PBEsol gives Zr2N2O (space group I4/mmm) (remark: without LO-TO splitting) a top optical phonon of 750 cm⁻¹.

r2SCAN gives the point defect Zn_{Ge} in La3Pt3Ge (space group P-1) (1 in every 4 substituted) a density of states within about 0.4 eV of the Fermi level of 0.690 states/eV per atom.

PBEsol gives a neutral O vacancy (next to 1 Nb) in Sr2NbO4 (space group I4/mmm) (35-atom cell, from the pure elements) a defect formation energy of 5.72 eV.

HSE12s gives a two-dimensional structure of BaPb2C2O6F2 (space group R-3m) (1 monolayer) a theoretical smallest direct gap of 5.567 eV.

HSE06 predicts that the (100) surface plane of CsAlH2 (space group Cmcm) (11.9 Å slab) has an ionization potential of 2.29 eV.

SevenNet-l3i5 (machine-learned potential) gives the point defect V_{Ga} (q = 0) (site 1 of 5) in Ga5AlN5As (space group Cm) (pure-element reservoirs, 36-atom supercell) a defect formation energy of 0.13 eV.

v2-sregTM predicts that SrNiGa3 (space group I4mm) has a density of states within about 0.2 eV of the Fermi level of 0.503 states/eV per atom.

PBEsol predicts that vanadium at the titanium position (site 2 of 2) in Bi2Ti4O11 (bismuth tetratitanate) (space group C2/m) (1 in every 8 substituted) has a net spin moment of the cell of 1 μB and a largest spin moment on one atom of 0.589 μB.

r²SCAN+D3(BJ) predicts that the point defect Bi_{Te} (site 2 of 3) in Zr2Ti2Se5Te3 (space group P1) (1 in every 9 substituted) (remark: doubtful: it includes the strain energy of another functional's geometry) has a substitution energy of 1.51 eV.

r²SCAN+SOC gives the (101) surface plane of Hf4CuP (space group P4/mcc) (4.0 Å slab) (remark: doubtful: it includes the strain energy of another functional's geometry) a surface energy of 1.91 J/m².

optB88-vdW predicts that the (10-10) surface plane of Rb2AuCl (space group R-3m) (6.8 Å slab) (remark: doubtful: it includes the strain energy of another functional's geometry) has a surface energy of 0.38 J/m².

r²SCAN+rVV10 gives Hf8Ni4AsP3 (space group Cm) a density of states within about 0.4 eV of the Fermi level of 0.571 states/eV per atom.

LDA gives the point defect N_{i} (q = 0) in Mg14InSn (space group P4/mmm) (32-atom supercell) a density of states within about 0.4 eV of the Fermi level of 0.408 states/eV per atom.

HSE06 predicts that the (100) surface plane of MgCd2Hg2S5 (space group I-4m2) (6.2 Å slab) has an ionization potential of 6.16 eV.

HSE06 gives the point defect As_{V} in scheelite scandium vanadate (1 in every 8 substituted) a theoretical widest gap near the Fermi level of 4.112 eV and a theoretical gap between filled and empty levels of 4.112 eV. When undoped ScVO4 (I41/amd) is measured, the optical gap is 3.49 eV (77 K, lowest band of the luminescence excitation spectrum).

r²SCAN+SOC gives the point defect Zr_{Sc} in LaScP (space group I4/mmm) (25% Zr-doped) a density of states within about 0.4 eV of the Fermi level of 1.097 states/eV per atom.